{"formula": "InS", "sg": "Pbca, #61", "xc": "r2SCAN+rVV10", "density [g/cc]": 5.06, "ΔE vs. competing phases [meV per atom]": 10, "E_coh [eV/atom]": 3.56, "experimental value": "InS (orthorhombic, Pnnm): density = 5.2 g/cm³ (298 K)"}
{"formula": "Pd7Ga3", "sg": "C2/m, #12", "xc": "a learned potential, Reuss's bound at 300 K, on a structure that the potential relaxed and DFT didn't", "Reuss-averaged bulk modulus BR at 300 K (ML potential) [GPa]": 168.1}
{"formula": "AlSbCl6", "sg": "P63, #173", "xc": "r2SCAN+rVV10", "magnetic moment [μB/atom]": 0.00}
{"formula": "Ag2CdTeI2", "sg": "Pmn21, #31", "xc": "r2SCAN+rVV10", "magnetic moment [μB/atom]": 0.00}
{"formula": "CeSiO4", "sg": "Cmcm, #63", "xc": "r2SCAN+rVV10", "heat of formation [eV/atom]": -3.32, "experimental value": "CeSiO4 (I41/amd): formation enthalpy = -1972 kJ/mol, or -3.406 eV/atom (powder, 298 K, oxide melt solution calorimetry)"}
{"formula": "ScZrRhPd", "sg": "F-43m, #216", "xc": "r²SCAN", "average volume per atom [A^3/atom]": 17.7}
{"formula": "Ag2Ga2TeSe3", "sg": "C2, #5", "xc": "HSE06+D3", "heat of formation [eV/atom]": -0.47}
{"formula": "CsOs2B2", "sg": "I4/mmm, #139", "case": "wavelength: 633, thickness: 10", "xc": "r²SCAN", "difference in %R between polarizations (λ = 633 nm) [points]": 7}
{"formula": "SrB6O10", "sg": "P31, #144", "xc": "r2SCAN+rVV10", "density [g/cc]": 2.58, "ΔE vs. competing phases [meV per atom]": 141, "E_coh [eV/atom]": 6.67}
{"formula": "smithsonite (ZnCO3)", "sg": "R-3c", "xc": "r²SCAN", "average electron effective mass [m₀]": 0.71}
{"formula": "Li2ReRu2Rh3", "sg": "P-6m2, #187", "xc": "r²SCAN", "average volume per atom [A^3/atom]": 13.7}
{"formula": "MgHg2Se3", "sg": "P3m1, #156", "xc": "r2SCAN with spin-orbit coupling", "fraction of the CBM spin texture along a single axis (r2SCAN) [%]": 50, "CBM spin splitting (r2SCAN) [meV]": 4, "r²SCAN spin-splitting energy ΔE at the VBM [meV]": 3, "Rashba parameter at the conduction band minimum (r2SCAN) [eV Å]": 1.05, "Rashba spin-orbit coupling strength at the top of the valence band in r2SCAN [eV Å]": 0.12}
{"formula": "Rb2HfF6", "sg": "P-3m1", "xc": "r2SCAN, of the electrons alone, at long wavelengths", "refractive index n": 1.460, "birefringence magnitude": 0.017}
{"formula": "Nb3Te4", "sg": "Pm-3m", "xc": "GGA-PBEsol", "heat of formation [eV/atom]": 0.11}
{"formula": "Ta3CN", "sg": "P63mc, #186", "xc": "r²SCAN", "theoretical band-gap energy [eV]": 0.00}
{"formula": "GaSe", "sg": "P-6m2, #187", "case": "carriers: electrons", "xc": "PBEsol, with the gap widened to HSE06's", "high-frequency dielectric constant with the band gap corrected to the HSE06 value": 6.6, "static dielectric constant with the band gap corrected to the HSE06 value": 8.7}